Relaxed structures from a DFT study of interstitial Au in In2O3 (Ia-3)

They can include metastable forms and reference structures, such as a clean host or a free molecule. Learned potentials proposed many of the starting structures, and made any amorphous part.

A periodic cell (AuIn32O48, charge -1), relaxed in r2SCAN with forces of up to 0.26 eV/Å left:
81
Lattice="0 0 -10.1568 0 10.1568 0 10.1568 0 0" pbc="T T T"
In 0.045 0.044 -10.116
O 3.869 1.438 -9.458
O 6.49 3.745 -9.213
O 1.422 6.431 -9.217
O 8.75 8.833 -9.19
O 9.128 1.446 -8.817
O 3.7 4.143 -8.815
O 6.046 6.521 -8.837
O 4.135 8.687 -8.816
O 6.434 0.944 -8.742
O 0.71 3.862 -8.724
O 8.776 6.07 -8.745
O 1.345 9.123 -8.716
Au 1.784 1.771 -8.385
In 5.059 2.515 -8.012
In 10.136 7.596 -7.963
In 7.231 5.086 -7.653
In 2.154 5.059 -7.643
In 7.955 10.137 -7.626
In 2.952 9.878 -7.467
In 5.106 7.562 -7.264
In 9.882 2.692 -7.21
O 4.145 1.348 -6.461
O 6.004 3.629 -6.458
O 3.706 6.006 -6.535
O 6.426 9.158 -6.515
O 8.693 4.219 -6.404
O 0.951 6.49 -6.415
O 9.169 8.719 -6.413
O 1.439 0.709 -6.293
O 8.688 1.347 -6.027
O 1.349 3.702 -6.017
O 6.491 6.387 -6.044
O 3.763 8.69 -5.942
In 2.517 2.151 -5.101
In 7.562 2.902 -5.06
In 5.042 5.042 -5.121
In 2.512 7.232 -5.075
In 7.612 7.935 -5.085
In 5.123 10.15 -5.077
In 10.149 5.086 -5.04
In 10.106 10.143 -5.034
O 3.629 3.705 -4.158
O 6.522 1.328 -4.117
O 8.725 6.424 -4.094
O 1.421 8.778 -4.092
O 4.12 6.49 -3.776
O 3.747 0.95 -3.672
O 0.944 1.422 -3.727
O 9.157 3.65 -3.737
O 6.387 4.12 -3.674
O 6.07 8.724 -3.74
O 1.329 6.047 -3.64
O 8.802 9.172 -3.638
In 5.087 2.511 -2.932
In 0.001 7.633 -2.866
In 2.901 5.104 -2.601
In 7.935 5.08 -2.551
In 2.198 10.137 -2.564
In 7.295 0.001 -2.53
In 10.135 2.537 -2.208
In 5.08 7.612 -2.229
O 4.219 3.76 -1.473
O 1.346 4.137 -1.476
O 8.833 0.97 -1.41
O 6.071 1.418 -1.386
O 6.424 6.069 -1.439
O 9.173 6.524 -1.361
O 3.749 9.166 -1.444
O 0.971 8.752 -1.329
O 1.446 1.347 -1.035
O 8.717 3.749 -0.994
O 3.649 6.424 -1.005
O 6.526 8.802 -0.992
In 2.692 2.952 -0.286
In 10.143 5.126 -0.055
In 7.598 2.196 -0.026
In 5.085 5.12 -0.014
In 7.633 7.296 -0.007
In 2.535 7.952 -0.026
In 5.127 10.105 -0.022

A periodic cell (AuIn32O48, atomic moments summing to 0.8 μB), relaxed in r2SCAN with forces of up to 0.13 eV/Å left:
81
Lattice="0 0 -10.1568 0 10.1568 0 10.1568 0 0" pbc="T T T"
In 0.025 0.024 -10.138
O 3.824 1.418 -9.415
O 6.488 3.746 -9.21
O 1.414 6.433 -9.211
O 8.747 8.826 -9.194
O 9.137 1.447 -8.811
O 3.694 4.129 -8.824
O 6.048 6.521 -8.836
O 4.131 8.688 -8.804
O 6.434 0.952 -8.748
O 0.75 3.822 -8.747
O 8.785 6.056 -8.744
O 1.351 9.136 -8.715
Au 1.79 1.788 -8.372
In 5.064 2.518 -8.005
In 10.132 7.595 -7.959
In 2.157 5.064 -7.644
In 7.227 5.091 -7.649
In 7.952 10.136 -7.627
In 2.952 9.862 -7.453
In 5.111 7.562 -7.258
In 9.868 2.706 -7.21
O 4.129 1.337 -6.47
O 6.003 3.626 -6.454
O 3.71 6.003 -6.536
O 6.424 9.164 -6.512
O 8.691 4.227 -6.405
O 0.953 6.487 -6.417
O 9.17 8.725 -6.414
O 1.417 0.749 -6.338
O 8.689 1.357 -6.031
O 1.34 3.693 -6.034
O 6.491 6.391 -6.042
O 3.76 8.689 -5.934
In 2.519 2.157 -5.097
In 7.562 2.905 -5.052
In 5.047 5.046 -5.117
In 2.514 7.225 -5.071
In 7.613 7.939 -5.081
In 5.123 10.148 -5.071
In 10.148 5.091 -5.04
In 10.108 10.144 -5.038
O 3.627 3.709 -4.16
O 6.522 1.327 -4.115
O 8.725 6.428 -4.094
O 1.419 8.784 -4.107
O 4.122 6.49 -3.772
O 3.747 0.953 -3.675
O 0.952 1.415 -3.729
O 9.164 3.651 -3.739
O 6.392 4.121 -3.673
O 6.069 8.725 -3.735
O 1.328 6.047 -3.642
O 8.804 9.178 -3.641
In 5.093 2.513 -2.937
In 10.154 7.633 -2.874
In 2.906 5.109 -2.601
In 7.939 5.081 -2.551
In 2.203 10.132 -2.567
In 7.289 10.152 -2.529
In 10.137 2.536 -2.211
In 5.081 7.612 -2.224
O 4.228 3.758 -1.473
O 1.357 4.132 -1.476
O 8.827 0.969 -1.415
O 6.057 1.417 -1.378
O 6.428 6.069 -1.438
O 9.179 6.521 -1.359
O 3.748 9.169 -1.438
O 0.97 8.747 -1.337
O 1.448 1.351 -1.026
O 8.725 3.748 -0.993
O 3.651 6.423 -0.998
O 6.521 8.804 -0.983
In 2.706 2.954 -0.298
In 10.144 5.123 -0.054
In 7.596 2.202 -0.03
In 5.092 5.122 -0.016
In 7.634 7.288 -0.01
In 2.536 7.951 -0.026
In 5.123 10.108 -0.018

A periodic cell (AuIn32O48, charge +3, atomic moments summing to 1.8 μB), relaxed in r2SCAN with forces of up to 0.25 eV/Å left:
81
Lattice="0 0 -10.1568 0 10.1568 0 10.1568 0 0" pbc="T T T"
In 2.562 2.923 -10.154
O 3.656 1.36 -9.224
O 6.499 3.751 -9.234
O 1.438 6.422 -9.227
O 8.727 8.828 -9.229
O 9.157 1.431 -8.903
O 6.399 0.989 -8.779
O 0.949 3.673 -8.85
O 3.729 4.127 -8.755
O 8.795 6.049 -8.777
O 6.028 6.517 -8.847
O 4.108 8.716 -8.85
O 1.327 9.209 -8.746
In 0.003 7.562 -8.083
In 5.062 2.56 -8.022
In 7.911 0.017 -7.698
In 2.191 5.083 -7.655
In 7.232 5.122 -7.681
In 2.968 10.152 -7.71
In 10.083 2.607 -7.361
In 5.075 7.62 -7.308
O 1.381 1.043 -6.621
O 3.733 6.048 -6.557
O 5.95 3.726 -6.501
O 8.777 4.172 -6.548
O 9.119 8.661 -6.499
O 6.446 9.184 -6.508
O 4.117 1.428 -6.443
O 0.945 6.524 -6.443
O 8.659 1.425 -6.153
O 1.392 3.712 -6.088
O 6.483 6.426 -6.064
O 3.631 8.831 -6.06
Au 0.668 9.494 -5.765
In 7.464 3.039 -5.235
In 5.099 0.008 -5.105
In 2.579 2.242 -5.101
In 5.043 5.109 -5.109
In 10.144 5.059 -5.109
In 2.595 7.185 -5.121
In 7.553 7.915 -5.043
In 9.203 0.948 -4.186
O 6.731 1.294 -4.133
O 3.658 3.756 -4.128
O 8.724 6.369 -4.114
O 1.51 8.765 -4.066
O 9.171 3.431 -3.823
O 4.107 6.497 -3.756
O 3.787 1.001 -3.686
O 1.021 1.482 -3.701
O 6.399 4.116 -3.697
O 1.325 6.04 -3.688
O 5.99 8.727 -3.736
O 8.742 9.132 -3.626
In 5.095 2.567 -2.886
In 10.141 7.575 -2.87
In 2.901 5.093 -2.556
In 7.927 5.058 -2.55
In 2.24 0.071 -2.51
In 7.126 10.04 -2.423
In 5.036 7.593 -2.193
In 0.112 2.682 -2.085
O 8.851 0.983 -1.657
O 6.403 6.04 -1.46
O 6.035 1.418 -1.364
O 4.113 3.658 -1.365
O 1.379 4.199 -1.396
O 9.165 6.497 -1.359
O 0.969 8.762 -1.4
O 3.73 9.206 -1.444
O 8.737 3.755 -1.004
O 3.638 6.424 -0.991
O 1.431 1.377 -0.949
O 6.433 8.772 -0.912
In 10.148 0.011 -0.054
In 7.592 2.226 -0.06
In 5.046 0.007 -0.006
In 5.063 5.092 -0.024
In 10.147 5.11 -0.01
In 7.594 7.253 -0.021
In 2.538 7.962 -0.033

A periodic cell (AuIn32O48, charge +2, atomic moments summing to 0.9 μB), relaxed in r2SCAN with forces of up to 0.26 eV/Å left:
81
Lattice="0 0 -10.1568 0 10.1568 0 10.1568 0 0" pbc="T T T"
In 2.569 7.918 -10.147
O 3.591 1.341 -9.234
O 6.5 3.733 -9.195
O 1.427 6.39 -9.205
O 8.669 8.769 -9.156
Au 1.325 1.222 -8.976
O 6.432 0.987 -8.756
O 9.225 1.404 -8.846
O 0.913 3.739 -8.803
O 6.043 6.492 -8.82
O 4.162 8.717 -8.803
O 3.752 4.115 -8.747
O 8.797 6.03 -8.745
O 1.368 9.02 -8.682
In 5.077 2.542 -7.959
In 10.129 7.55 -7.929
In 2.202 5.09 -7.616
In 7.25 5.08 -7.625
In 7.951 10.154 -7.602
In 3.009 9.946 -7.475
In 5.125 7.575 -7.254
In 10.042 2.7 -7.187
O 1.344 0.954 -6.603
O 3.746 6.028 -6.515
O 6.429 9.188 -6.509
O 4.113 1.371 -6.449
O 6.034 3.639 -6.427
O 8.764 4.189 -6.447
O 0.974 6.483 -6.405
O 9.188 8.742 -6.425
O 8.736 1.374 -6.07
O 1.415 3.728 -6.039
O 6.519 6.408 -6.044
O 3.744 8.737 -5.954
In 10.142 0 -5.091
In 2.565 2.201 -5.103
In 7.595 2.903 -5.065
In 0.009 5.093 -5.051
In 5.089 5.077 -5.085
In 2.548 7.235 -5.074
In 7.625 7.953 -5.082
In 5.125 10.152 -5.064
O 1.428 8.817 -4.162
O 6.519 1.342 -4.121
O 3.66 3.733 -4.135
O 8.731 6.421 -4.116
O 0.995 1.411 -3.759
O 9.19 3.654 -3.752
O 4.13 6.503 -3.75
O 3.756 0.968 -3.681
O 6.421 4.115 -3.659
O 1.35 6.05 -3.654
O 6.064 8.718 -3.743
O 8.827 9.199 -3.65
In 5.093 2.541 -2.916
In 0.001 7.598 -2.942
In 2.915 5.108 -2.587
In 7.958 5.089 -2.558
In 2.242 10.116 -2.598
In 7.243 10.148 -2.574
In 10.156 2.561 -2.237
In 5.09 7.613 -2.21
O 8.793 0.982 -1.474
O 1.347 4.137 -1.476
O 6.029 1.418 -1.355
O 4.182 3.713 -1.402
O 6.426 6.048 -1.446
O 9.184 6.542 -1.354
O 1.012 8.69 -1.398
O 3.74 9.178 -1.415
O 1.439 1.365 -1.014
O 8.745 3.74 -0.993
O 3.67 6.412 -0.979
O 6.529 8.816 -0.978
In 9.891 9.847 -0.261
In 7.59 2.226 -0.051
In 2.635 3.107 -0.123
In 5.114 5.1 -0.014
In 10.142 5.115 -0.036
In 7.583 7.23 -0.01
In 5.1 10.133 -0.018

A periodic cell (AuIn32O48, net moment 1 μB), relaxed in HSE06 with forces of up to 0.19 eV/Å left:
81
Lattice="0 0 -10.1568 0 10.1568 0 10.1568 0 0" pbc="T T T"
O 3.721 1.383 -9.248
O 6.489 3.742 -9.208
O 1.421 6.403 -9.234
O 8.749 8.791 -9.232
O 4.155 8.728 -8.851
O 9.157 1.416 -8.812
O 0.956 3.678 -8.843
O 8.757 5.964 -8.821
O 6.034 6.506 -8.823
O 1.41 9.217 -8.808
O 6.424 0.969 -8.747
O 3.727 4.124 -8.74
In 10.088 7.433 -8.103
In 5.101 2.573 -7.987
In 3.066 0.038 -7.716
In 2.193 5.082 -7.618
In 7.229 5.09 -7.629
In 7.91 10.12 -7.638
In 10.107 2.614 -7.309
In 5.059 7.616 -7.274
O 1.536 1.202 -6.756
Au 0.472 9.632 -6.642
O 8.778 4.139 -6.513
O 3.696 6.09 -6.508
O 0.943 6.494 -6.461
O 8.964 8.424 -6.535
O 6.385 9.196 -6.487
O 4.188 1.448 -6.436
O 6.015 3.695 -6.431
O 6.448 6.414 -6.054
O 3.636 8.854 -6.068
O 8.687 1.38 -6.006
O 1.395 3.767 -6.049
In 5.074 0.02 -5.074
In 2.59 2.247 -5.134
In 7.553 2.946 -5.084
In 5.025 5.112 -5.09
In 10.133 5.097 -5.086
In 2.476 7.352 -5.096
In 7.529 7.906 -5.036
In 9.803 0.347 -4.467
O 6.508 1.357 -4.089
O 3.646 3.769 -4.12
O 8.713 6.412 -4.095
O 1.355 8.891 -4.021
O 4.06 6.541 -3.76
O 3.734 1.006 -3.675
O 1.052 1.585 -3.692
O 9.162 3.649 -3.745
O 6.383 4.14 -3.666
O 1.327 6.075 -3.685
O 5.993 8.746 -3.73
O 8.682 9.102 -3.535
In 5.065 2.571 -2.887
In 0.013 7.597 -2.859
In 2.873 5.11 -2.566
In 7.935 5.083 -2.553
In 2.234 0.023 -2.515
In 7.171 0.015 -2.486
In 5.045 7.612 -2.21
In 0.004 2.625 -2.145
O 8.829 0.98 -1.489
O 4.09 3.68 -1.359
O 1.35 4.145 -1.434
O 6.398 6.057 -1.442
O 9.174 6.496 -1.351
O 3.748 9.2 -1.426
O 6.037 1.457 -1.335
O 0.97 8.743 -1.333
O 1.419 1.368 -0.969
O 8.709 3.744 -0.981
O 3.645 6.431 -0.984
O 6.475 8.812 -0.968
In 5.095 0.009 -0.023
In 10.155 0.008 -0.022
In 7.616 2.203 -0.006
In 2.542 2.906 -0.004
In 5.063 5.089 -0.014
In 10.151 5.064 -0.045
In 7.586 7.265 -0.035
In 2.543 7.967 -0.024

A periodic cell (AuIn32O48, charge -1), relaxed in HSE06 with forces of up to 0.12 eV/Å left:
81
Lattice="0 0 -10.1568 0 10.1568 0 10.1568 0 0" pbc="T T T"
In 0.039 0.039 -10.123
O 3.87 1.441 -9.453
O 6.49 3.749 -9.214
O 1.415 6.436 -9.216
O 8.746 8.834 -9.193
O 9.113 1.452 -8.812
O 3.698 4.149 -8.826
O 6.045 6.52 -8.837
O 4.135 8.694 -8.803
O 6.438 0.947 -8.747
O 0.712 3.869 -8.724
O 8.769 6.081 -8.743
O 1.351 9.111 -8.709
Au 1.794 1.794 -8.37
In 5.061 2.516 -8.017
In 10.135 7.601 -7.962
In 7.226 5.09 -7.654
In 2.146 5.061 -7.646
In 7.952 10.142 -7.628
In 2.952 9.868 -7.455
In 5.105 7.557 -7.26
In 9.877 2.703 -7.214
O 4.149 1.335 -6.465
O 6.006 3.633 -6.462
O 3.701 6.004 -6.53
O 6.426 9.154 -6.51
O 8.687 4.216 -6.408
O 0.949 6.49 -6.413
O 9.158 8.722 -6.414
O 1.441 0.711 -6.292
O 8.696 1.359 -6.029
O 1.338 3.698 -6.014
O 6.485 6.39 -6.046
O 3.758 8.684 -5.942
In 2.517 2.146 -5.101
In 7.558 2.902 -5.059
In 5.041 5.04 -5.123
In 2.51 7.225 -5.07
In 7.613 7.936 -5.084
In 5.124 10.144 -5.073
In 10.145 5.089 -5.04
In 10.116 10.134 -5.035
O 3.633 3.701 -4.158
O 6.521 1.326 -4.117
O 8.725 6.426 -4.09
O 1.421 8.769 -4.081
O 4.118 6.483 -3.772
O 3.75 0.949 -3.673
O 0.947 1.415 -3.725
O 9.155 3.653 -3.737
O 6.391 4.117 -3.68
O 6.074 8.724 -3.736
O 1.326 6.045 -3.642
O 8.807 9.169 -3.643
In 5.092 2.509 -2.937
In 0 7.628 -2.862
In 2.903 5.105 -2.605
In 7.936 5.078 -2.551
In 2.2 10.135 -2.561
In 7.3 -0.001 -2.534
In 10.142 2.535 -2.211
In 5.078 7.612 -2.227
O 4.218 3.756 -1.477
O 1.358 4.135 -1.468
O 8.834 0.969 -1.415
O 6.081 1.419 -1.395
O 6.426 6.072 -1.439
O 9.169 6.519 -1.356
O 3.749 9.157 -1.441
O 0.969 8.747 -1.328
O 1.453 1.352 -1.049
O 8.722 3.748 -1.005
O 3.653 6.425 -1.008
O 6.52 8.806 -0.994
In 2.703 2.952 -0.29
In 7.601 2.199 -0.028
In 5.089 5.123 -0.018
In 10.134 5.127 -0.047
In 7.629 7.299 -0.006
In 2.536 7.951 -0.02
In 5.126 10.115 -0.028

A periodic cell (AuIn32O48, net moment 1 μB), relaxed in HSE06:
81
Lattice="0 0 -10.1568 0 10.1568 0 10.1568 0 0" pbc="T T T"
In 0.021 0.02 -10.142
O 3.824 1.425 -9.412
O 6.487 3.745 -9.21
O 1.41 6.434 -9.211
O 8.748 8.829 -9.192
O 6.435 0.951 -8.753
O 9.133 1.448 -8.807
O 3.689 4.127 -8.832
O 6.048 6.517 -8.836
O 4.132 8.694 -8.798
O 0.754 3.821 -8.739
O 8.78 6.067 -8.743
O 1.356 9.131 -8.714
Au 1.798 1.792 -8.369
In 5.068 2.515 -8.009
In 10.136 7.602 -7.962
In 7.224 5.093 -7.651
In 2.154 5.067 -7.647
In 7.952 10.143 -7.627
In 2.952 9.858 -7.454
In 5.11 7.558 -7.259
In 9.859 2.707 -7.209
O 4.128 1.33 -6.474
O 6.004 3.63 -6.457
O 3.706 6.004 -6.532
O 6.426 9.161 -6.509
O 8.687 4.223 -6.408
O 0.953 6.486 -6.417
O 9.164 8.728 -6.418
O 1.424 0.753 -6.34
O 8.694 1.363 -6.03
O 1.331 3.689 -6.036
O 6.486 6.394 -6.045
O 3.755 8.686 -5.939
In 2.516 2.153 -5.095
In 7.56 2.904 -5.053
In 5.046 5.045 -5.117
In 2.512 7.223 -5.068
In 7.615 7.94 -5.082
In 5.123 10.145 -5.071
In 10.145 5.091 -5.041
In 10.118 10.139 -5.045
O 3.631 3.706 -4.159
O 6.518 1.326 -4.114
O 8.727 6.429 -4.091
O 1.42 8.78 -4.095
O 4.118 6.485 -3.767
O 3.746 0.953 -3.677
O 0.952 1.409 -3.729
O 9.162 3.653 -3.737
O 6.396 4.117 -3.677
O 6.072 8.726 -3.734
O 1.327 6.048 -3.646
O 8.809 9.177 -3.647
In 5.094 2.511 -2.939
In 10.153 7.631 -2.869
In 2.904 5.109 -2.604
In 2.201 10.136 -2.56
In 7.941 5.08 -2.549
In 7.294 10.153 -2.531
In 10.144 2.534 -2.211
In 5.081 7.614 -2.222
O 4.223 3.755 -1.476
O 1.364 4.132 -1.468
O 8.83 0.97 -1.415
O 6.068 1.419 -1.383
O 6.429 6.072 -1.436
O 9.178 6.515 -1.354
O 3.745 9.163 -1.434
O 0.97 8.747 -1.334
O 1.449 1.356 -1.031
O 8.729 3.744 -0.999
O 3.654 6.425 -1.001
O 6.516 8.808 -0.985
In 2.707 2.953 -0.303
In 7.603 2.2 -0.026
In 5.093 5.122 -0.018
In 10.14 5.117 -0.045
In 7.632 7.293 -0.009
In 2.535 7.951 -0.019
In 5.119 10.117 -0.023

A periodic cell (AuIn32O48, net moment 1 μB), relaxed in DD-RSH-CAM:
81
Lattice="0 0 -10.1568 0 10.1568 0 10.1568 0 0" pbc="T T T"
In 0.014 0.013 -10.149
O 3.829 1.433 -9.408
O 6.484 3.743 -9.207
O 1.403 6.441 -9.211
O 8.75 8.823 -9.189
O 6.442 0.952 -8.761
O 9.136 1.441 -8.803
O 3.684 4.124 -8.839
O 6.047 6.508 -8.831
O 4.129 8.706 -8.791
O 0.758 3.826 -8.73
O 8.774 6.075 -8.747
O 1.359 9.134 -8.721
Au 1.797 1.791 -8.37
In 5.075 2.513 -8.012
In 10.137 7.605 -7.964
In 2.151 5.074 -7.649
In 7.223 5.095 -7.649
In 7.954 10.144 -7.628
In 2.949 9.856 -7.448
In 5.11 7.56 -7.258
In 9.857 2.712 -7.212
O 4.124 1.323 -6.479
O 6.005 3.638 -6.46
O 3.702 6.005 -6.524
O 6.43 9.159 -6.502
O 8.683 4.216 -6.408
O 0.956 6.482 -6.42
O 9.161 8.735 -6.422
O 1.432 0.757 -6.335
O 8.705 1.37 -6.033
O 1.324 3.683 -6.04
O 6.479 6.401 -6.049
O 3.756 8.682 -5.946
In 2.514 2.15 -5.089
In 7.561 2.905 -5.054
In 5.048 5.047 -5.115
In 2.514 7.222 -5.066
In 7.615 7.943 -5.081
In 5.119 10.141 -5.071
In 10.141 5.092 -5.044
In 10.126 10.137 -5.048
O 3.639 3.702 -4.157
O 6.508 1.331 -4.116
O 8.732 6.432 -4.09
O 1.416 8.774 -4.088
O 4.114 6.478 -3.761
O 3.743 0.955 -3.68
O 0.952 1.402 -3.721
O 9.16 3.66 -3.733
O 6.401 4.113 -3.685
O 1.331 6.046 -3.655
O 6.073 8.732 -3.73
O 8.808 9.177 -3.655
In 5.096 2.513 -2.939
In 10.152 7.628 -2.871
In 2.905 5.109 -2.603
In 2.199 10.137 -2.557
In 7.944 5.081 -2.548
In 7.292 10.151 -2.534
In 10.145 2.534 -2.21
In 5.082 7.614 -2.22
O 4.216 3.755 -1.48
O 1.371 4.128 -1.457
O 8.824 0.973 -1.413
O 6.076 1.415 -1.389
O 6.433 6.072 -1.431
O 9.178 6.507 -1.355
O 3.741 9.16 -1.427
O 0.974 8.749 -1.339
O 1.442 1.359 -1.027
O 8.736 3.74 -1.002
O 3.661 6.429 -1.003
O 6.508 8.807 -0.985
In 2.713 2.95 -0.305
In 7.606 2.198 -0.025
In 5.093 5.118 -0.021
In 10.137 5.114 -0.036
In 7.629 7.292 -0.011
In 2.535 7.952 -0.018
In 5.115 10.125 -0.026

A periodic cell (AuIn32O48, charge -1), relaxed in DD-RSH-CAM with forces of up to 0.12 eV/Å left:
81
Lattice="0 0 -10.1568 0 10.1568 0 10.1568 0 0" pbc="T T T"
In 0.028 0.027 -10.135
O 3.881 1.454 -9.455
O 6.486 3.746 -9.212
O 1.404 6.443 -9.213
O 8.748 8.833 -9.193
O 6.445 0.949 -8.759
O 9.112 1.448 -8.81
O 3.69 4.144 -8.842
O 6.043 6.511 -8.832
O 4.127 8.709 -8.789
O 0.712 3.877 -8.711
O 8.761 6.088 -8.746
O 1.353 9.11 -8.712
Au 1.803 1.797 -8.363
In 5.069 2.511 -8.017
In 10.135 7.605 -7.966
In 2.146 5.067 -7.651
In 7.219 5.095 -7.651
In 7.95 10.148 -7.628
In 2.942 9.865 -7.446
In 5.104 7.561 -7.261
In 9.863 2.715 -7.218
O 4.144 1.32 -6.473
O 6.006 3.641 -6.465
O 3.698 6.006 -6.521
O 6.43 9.155 -6.499
O 8.679 4.216 -6.409
O 0.951 6.485 -6.417
O 9.154 8.731 -6.421
O 1.452 0.711 -6.283
O 8.707 1.371 -6.034
O 1.321 3.689 -6.02
O 6.473 6.401 -6.049
O 3.754 8.679 -5.946
In 2.512 2.145 -5.094
In 7.562 2.901 -5.06
In 5.04 5.039 -5.123
In 2.511 7.219 -5.067
In 7.615 7.942 -5.087
In 5.122 10.143 -5.074
In 10.143 5.088 -5.042
In 10.123 10.13 -5.038
O 3.642 3.697 -4.157
O 6.512 1.33 -4.12
O 8.73 6.431 -4.089
O 1.417 8.761 -4.074
O 4.114 6.472 -3.762
O 3.746 0.951 -3.677
O 0.949 1.403 -3.718
O 9.155 3.663 -3.733
O 6.401 4.113 -3.691
O 1.331 6.042 -3.652
O 6.074 8.73 -3.731
O 8.807 9.168 -3.65
In 5.096 2.511 -2.944
In 0.002 7.625 -2.863
In 2.903 5.103 -2.602
In 2.197 10.135 -2.556
In 7.3 0 -2.537
In 7.943 5.075 -2.548
In 10.149 2.535 -2.212
In 5.077 7.614 -2.22
O 4.218 3.754 -1.484
O 1.373 4.128 -1.455
O 8.834 0.969 -1.414
O 6.089 1.417 -1.402
O 6.432 6.074 -1.433
O 9.169 6.511 -1.356
O 3.742 9.153 -1.431
O 0.969 8.748 -1.329
O 1.45 1.353 -1.051
O 8.732 3.741 -1.009
O 3.664 6.429 -1.007
O 6.512 8.806 -0.993
In 2.717 2.944 -0.299
In 7.607 2.196 -0.027
In 5.089 5.121 -0.02
In 10.131 5.123 -0.039
In 7.626 7.299 -0.005
In 2.535 7.95 -0.014
In 5.124 10.124 -0.032

A periodic cell (AuIn32O48, net moment 1 μB), relaxed in DD-RSH-CAM with forces of up to 0.14 eV/Å left:
81
Lattice="0 0 -10.1568 0 10.1568 0 10.1568 0 0" pbc="T T T"
O 3.727 1.387 -9.243
O 6.481 3.737 -9.206
O 1.407 6.41 -9.231
O 8.753 8.787 -9.232
O 6.427 0.973 -8.756
O 9.155 1.41 -8.804
O 0.957 3.687 -8.837
O 8.753 5.97 -8.825
O 6.036 6.499 -8.819
O 4.153 8.739 -8.846
O 1.412 9.216 -8.814
O 3.722 4.124 -8.747
In 10.082 7.433 -8.102
In 5.101 2.575 -7.986
In 3.067 0.042 -7.716
In 2.191 5.085 -7.619
In 7.229 5.087 -7.631
In 7.904 10.122 -7.642
In 10.115 2.613 -7.307
In 5.057 7.615 -7.275
O 1.544 1.203 -6.749
Au 0.476 9.636 -6.65
O 8.777 4.134 -6.509
O 3.694 6.088 -6.501
O 0.944 6.491 -6.465
O 8.963 8.44 -6.547
O 6.386 9.195 -6.484
O 4.188 1.442 -6.44
O 6.023 3.698 -6.434
O 1.391 3.767 -6.05
O 6.441 6.418 -6.058
O 3.639 8.847 -6.072
O 8.704 1.378 -5.996
In 5.073 0.018 -5.074
In 2.59 2.248 -5.131
In 7.558 2.944 -5.082
In 5.029 5.109 -5.09
In 10.133 5.098 -5.087
In 2.481 7.344 -5.093
In 7.531 7.907 -5.046
In 9.813 0.338 -4.467
O 6.5 1.359 -4.088
O 3.654 3.765 -4.117
O 8.717 6.418 -4.095
O 1.352 8.884 -4.016
O 4.062 6.529 -3.754
O 3.728 1.007 -3.68
O 1.046 1.575 -3.685
O 9.162 3.659 -3.738
O 6.39 4.135 -3.673
O 1.33 6.078 -3.689
O 5.997 8.748 -3.729
O 8.68 9.109 -3.547
In 5.066 2.571 -2.889
In 0.011 7.597 -2.859
In 2.873 5.109 -2.563
In 7.935 5.085 -2.554
In 2.234 0.021 -2.513
In 7.17 0.012 -2.488
In 5.044 7.612 -2.21
In 0.004 2.626 -2.141
O 8.823 0.982 -1.481
O 4.089 3.686 -1.363
O 1.352 4.142 -1.426
O 6.401 6.059 -1.435
O 9.171 6.489 -1.356
O 3.743 9.198 -1.419
O 6.038 1.447 -1.341
O 0.969 8.751 -1.337
O 1.413 1.373 -0.97
O 8.716 3.741 -0.981
O 3.65 6.438 -0.985
O 6.467 8.809 -0.973
In 5.093 0.01 -0.024
In 10.155 0.008 -0.021
In 7.614 2.202 -0.007
In 2.543 2.908 -0.003
In 5.062 5.089 -0.014
In 10.149 5.065 -0.044
In 7.585 7.264 -0.036
In 2.54 7.97 -0.022
